1T-GeS2 [P-3m1], no spin; r²SCAN+rVV10; volume: 19.8 Å³/atom; vs measured: GeS2 (I-42d): volume = 22.88 Å³/atom (diffraction)
hexagonal Ti2Mn3Fe [No. 194]; DFT (r2SCAN); volume: 13.2 Å³/atom
trigonal TaOsC [No. 143]; DFT (r2SCAN); volume: 12.4 Å³/atom
triclinic YZrAsS5 [No. 1], NM calculation; r²SCAN+rVV10; volume: 20.9 Å³/atom
Na2MgMn2P2F2 [I4/mmm]; DFT (r2SCAN); volume: 14.8 Å³/atom
orthorhombic Lu4O5 [No. 24]; DFT (r2SCAN); volume: 15.4 Å³/atom
monoclinic Cu2CdSiTeSe3 [No. 8]; DFT (r2SCAN); volume: 23.7 Å³/atom
Sc5MgSi [P4/mmm]; DFT (r2SCAN); volume: 23.3 Å³/atom
hexagonal Zr6SnSi2 [No. 189]; DFT (r2SCAN); volume: 20.9 Å³/atom
triclinic CuMnO3 [No. 1]; r²SCAN+U; volume: 9.3 Å³/atom
MgMnRhSn [I-4m2]; DFT (r2SCAN); volume: 16.6 Å³/atom
CaGeO2(O2) [Pmma]; DFT (r2SCAN); volume: 10.7 Å³/atom